Simulation summary

According to PBE, As_{Se} in a sheet of GeSe (biaxial ε_∥ = -1%, doping level 1 in 16) (remark: doubtful) has an ionization potential of 5.10 eV. According to PBE, the (001) surface of orthorhombic Bi2Se3 in Pnma (5.7 Å film) has an ionization potential of 5.19 eV. At the HSE06@PBE level, the (110) surface of rock-salt SrO in Fm-3m (7.2 Å film) shows an ionization potential of 4.34 eV. At the PBE+D3(BJ) level, an isolated sheet of Bi2Te2Se in R3m (N = 2 layers) (remark: doubtful) shows an ionization potential of 5.62 eV. At the PBE level, the (11-20) surface of In2BAs3 in P3m1 (6.1 Å film) shows an ionization potential of 4.56 eV. At the PBE+D3(BJ) level, an isolated sheet of In2O2ClBr in Pmm2 (N = 2 layers) (remark: doubtful) shows an ionization potential of 7.46 eV. According to PBE, the AlGaN2 (11-20) surface in P3m1 (film thickness 4.7 Å) has an ionization potential of 5.45 eV. According to HSE06, an isolated sheet of tetragonal AgI (N = 3 layers) has an ionization potential of 6.14 eV. At the HSE06@PBE level, the (100) surface of LaAlO3 in I4/mcm (8.1 Å film) shows an ionization potential of 7.27 eV. According to LDA, an isolated sheet of BiInSb2Te6 in Cm (N = 2 layers) (remark: doubtful) has an ionization potential of 5.21 eV. At the PBE level, the MgCd3O4 (010) surface in Cm (film thickness 5.3 Å) shows an ionization potential of 5.70 eV. At the PBE level, the Mg3ZnO4 (11-20) surface in R-3m (film thickness 4.5 Å) shows an ionization potential of 4.32 eV. According to PBEsol+D3(BJ), a (110) film of Cd2As2O7 (about 11 Å thick, with S for the outermost O) has an ionization potential of 6.72 eV. According to HSE06@PBE, the MgO (100) surface in P42/mnm (film thickness 13.9 Å) has an ionization potential of 6.83 eV. As measured, MgO (rock-salt, Fm-3m) has an ionisation energy of 6.7 eV ((100) face). According to AM05, the NaCl-type BaO (110) surface (film thickness 5.9 Å) has an ionization potential of 1.70 eV. In experiments on BaO (Fm-3m), the ionisation energy is 5 eV (photoemission threshold). According to HSE06@PBE, an isolated sheet of Sb2Se3 in Pnma (N = 2 layers) has an ionization potential of 5.24 eV. As measured, Sb2Se3 (orthorhombic, Pbnm setting, Pnma) has an ionisation energy of 5.13 eV ((100) face, XPS valence band edge and secondary electron cut-off).